Formula  Space group  Case  Method  Remark  Result  experimental value
Cu2PbSrAs2  P-3m1, trigonal  -  r²SCAN  -  energy of formation -0.5 eV/atom  -
L10 FePt  P4/mmm, tetragonal  -  GGA-PBEsol  not the ground state  density of states within about 0.4 eV of the Fermi level 1.132 states/eV per atom; largest spin moment on one atom 2.895 μB  ordered moment = 2.8 μB (for Fe, by neutron diffraction, on a bulk sample)
XeC2O4F2  C2/m, monoclinic  -  HSE06+BSE  -  binding energy of the lowest direct exciton 4.065 eV  -
Nb7Ta2  C2/m, monoclinic  under an applied pressure of 4 GPa  HSE12s  -  volume 18 Å³/atom  -
scandium orthoaluminate (ScAlO3)  P2_1/m, monoclinic  -  GAM  -  volume 12 Å³/atom  ScAlO3 (Pnma): volume = 9.30 Å³/atom (293 K, diffraction)
KFr3Br4  Cmmm, orthorhombic  +3% strain along [010], no Poisson relaxation  HSE  doubtful  hole mass (harmonic mean over directions) 1.409 m_e  -
Ga3Al3In2P6Sb2  Cm, monoclinic  -  vdW-DF-cx  doubtful: it includes the strain energy of another functional's geometry  energy of formation -0.3 eV/atom  -
K2NiF4-type NiLa2O4  -  uniaxially strained by +4.5% along [001]  r²SCAN  not the ground state  mean transverse strain -1.434 %  -